Calculated properties

BiCa₄S₂Cl in I4/mmm by PET-OMAD-S (machine-learned potential) (remark: without LO-TO splitting) → highest optical phonon frequency at Γ 255 cm^-1
PdNiGe2 in P21/m, -3.6% uniaxial strain along [001] by HISS → N(E) within ~0.2 eV of EF 0.213 states/eV per atom
CaGeTe₂ in Fd3̄m by PET-OMat-S (machine-learned potential) → E_form -0.81 eV per atom
In₄CuNi₇ in P6̄m2 by LDA → N(E) within ~0.4 eV of EF 0.702 states/eV per atom
Cr2Pd3Pt3 in Fmmm, no spin by N12 → N(E) within ~0.4 eV of EF 1.839 states/eV per atom
In4NPSb2 in P3m1 by GGA-PBEsol → E_form 0.14 eV per atom
Ni₂YbGe₂ in I4/mmm, +3% uniaxial strain along [001] by r2SCAN+rVV10 → N(E) within ~0.2 eV of EF 0.619 states/eV per atom, E(ε) − E(0) 4.982 meV per atom, σ (uniaxial, tension positive) 3.001 GPa
Nb₂RuCu in P4/mmm by r²SCAN → calculated band gap Eg 0.00 eV
ordered Ta₀.₃Nb₀.₇ in C2/m, +0.5% biaxial strain in the (010) plane by GGA-PBEsol → N(E) within ~0.2 eV of EF 1.412 states/eV per atom, E(ε) − E(0) 0.623 meV per atom, average in-plane stress (tensile positive) 1.001 GPa
ReV₂S₆ in Cm by rVV10 → compression modulus 56 GPa
NaYBaSe₃ in Cmcm, on the lattice of BaYAgSe3 by evGW0@r2SCAN → calculated minimum direct energy gap 3.068 eV
Al₄Au₃Ba₂As in P4̄m2 by HISS → calculated band gap Eg 0.00 eV
AgCo₃Ir in R3m by r²SCAN (remark: doubtful) → E_form 0.20 eV per atom
In₃CuLu₄ in P4/mmm, +1.6% biaxial strain in the (001) plane by r²SCAN → average in-plane stress (tensile positive) 1.042 GPa
Bi₆S₄Se₂Te₃ in Cm by rev-vdW-DF2 → conduction-band effective mass 0.14 mₑ
YSi₂ in Cmcm by BEEF-vdW → volume per atom 20.0 Å3/atom [expt.: YSi2 (P6/mmm): volume 17.71 Å³/atom (diffraction)]
Al₄CO₄ in Cmc2₁ by SevenNet-l3i5 (machine-learned potential) → volume per atom 12.7 Å3/atom [expt.: volume 12.46 Å³/atom (diffraction)]
Al₃Cu₃Ru in R3m by GGA-PBEsol → volume per atom 13.4 Å3/atom
CuUCsSe₃ in Cmcm, +1% biaxial strain in the (100) plane by GGA-PBEsol → distance from uranium to the furthest atom in its first coordination sphere 2.811 angstrom, (100) out-of-plane strain -0.344 %
RuRb₄O₄ in C2/m by r²SCAN → lattice constant a 9.678 angstrom, lattice constant b 6.490 angstrom, unit cell dimension c 6.359 angstrom, crystal density 4.394 g/cm3, average nearest-neighbour interatomic distance 2.300 angstrom, cell angle beta (conventional cell) 106.4 deg
InHg₂AuS₄ in Pmn2₁ by r2SCANh+SOC → calculated minimum direct energy gap 1.702 eV
Rh₅Ta₃ in Cmmm, +1.2% biaxial strain in the (010) plane by PET-OMat-S (machine-learned potential) → volume per atom 15.6 Å3/atom
As₄Te₃ in R3̄m by TM → N(E) within ~0.4 eV of EF 0.205 states/eV per atom
Sr2Sc2O5 in P4/mmm by MS2 → calculated minimum direct energy gap 2.206 eV